[rev-vdW-DF2] Ga2SeS (R3m), I substituting for Se, 1 in 7: computed widest gap in the density of states around E_F = 0.916 eV, computed energy of the lowest unoccupied state relative to the highest occupied state = 0.000 eV
[r2SCAN0] CaLa₂HfO₆ (R3), Sb_Hf, 1 of 4 replaced: computed widest gap in the density of states around E_F = 2.999 eV, computed energy of the lowest unoccupied state relative to the highest occupied state = 2.382 eV, net spin magnetic moment per cell = 1 μ_B, maximum local spin moment = 0.182 μ_B
[r2SCAN+rVV10] Mg₄Zn₄S₅Se₃ (P3m1), neutral V_Zn (site 1 of 4), 48-atom simulation cell: computed widest gap in the density of states around E_F = 2.005 eV, computed energy of the lowest unoccupied state relative to the highest occupied state = 0.000 eV
[HISS] LiFePO4 (Cmcm), Ga substituting for Fe, 1 in 4 (remark: doubtful: the cell isn't fully relaxed): computed widest gap in the density of states around E_F = 1.723 eV, computed energy of the lowest unoccupied state relative to the highest occupied state = 1.138 eV, net spin magnetic moment per cell = 11 μ_B, maximum local spin moment = 3.526 μ_B
[PBEsol] Sr₃Hf₃HO₈ (I4/mcm), middle one of the dopant pairs (remark: doubtful: the cell's symmetry or starting geometry may have kept it from a lower structure): computed widest gap in the density of states around E_F = 3.477 eV, computed energy of the lowest unoccupied state relative to the highest occupied state = 0.000 eV
[HSE06+D3(BJ)] TiSn₃S₆Se₂ (P3m1): computed widest gap in the density of states around E_F = 1.030 eV, computed energy of the lowest unoccupied state relative to the highest occupied state = 1.030 eV
[HSE06] Tl2Se3 (P-1), S substituting for Se (site 2 of 2), 1 in 18: computed widest gap in the density of states around E_F = 1.074 eV, computed energy of the lowest unoccupied state relative to the highest occupied state = 1.074 eV
[revPBE0] YSc₂In₃N₆ (P4/mmm): computed widest gap in the density of states around E_F = 2.132 eV, computed energy of the lowest unoccupied state relative to the highest occupied state = 2.132 eV
[HSE06] 1T-PtS₂: computed widest gap in the density of states around E_F = 1.365 eV, computed energy of the lowest unoccupied state relative to the highest occupied state = 1.365 eV [measured: band gap 0.95 eV (layer-type structure)]
[r²SCAN] CdZn3O4 (Pm), neutral Cd vacancy (site 1 of 2), 32-atom cell (remark: doubtful: the moment doesn't fit the electron count, so bands are partly filled on this k-mesh): computed widest gap in the density of states around E_F = 0.801 eV, computed energy of the lowest unoccupied state relative to the highest occupied state = 0.000 eV [measured: CdZn3O4 (alloy, P63mc): band gap 2.46 eV (film, near-band-edge luminescence)]
[CAM-B3LYP] tetragonal SrMoO₄, Mg_Mo, 1 of 4 replaced (remark: doubtful): computed widest gap in the density of states around E_F = 6.248 eV
[HSE06] tetragonal perovskite KNbO₃, Sb_Nb, 25% Sb doping: computed widest gap in the density of states around E_F = 3.708 eV, computed energy of the lowest unoccupied state relative to the highest occupied state = 3.708 eV
[r2SCAN0] Ca₄IrO₆ (R-3c), Si_O, 1 of 24 replaced (remark: doubtful): computed widest gap in the density of states around E_F = 1.509 eV
[r²SCAN] ScGaMgO4 (R3m): computed widest gap in the density of states around E_F = 3.874 eV, computed energy of the lowest unoccupied state relative to the highest occupied state = 3.874 eV
[HSE06] M-YTaO₄ (C2/c), substitutional vanadium impurity at the tantalum site, 1 of 4 replaced: computed widest gap in the density of states around E_F = 4.392 eV, computed energy of the lowest unoccupied state relative to the highest occupied state = 4.392 eV [measured: undoped YTaO4 (C2/c): band gap 5.0 eV (transmittance)]
[HSE06] ordered Ba₀.₅Sr₀.₅Cl₂ (R-3m), O_Cl (10-fold site), 1 of 16 replaced (remark: doubtful): computed widest gap in the density of states around E_F = 3.743 eV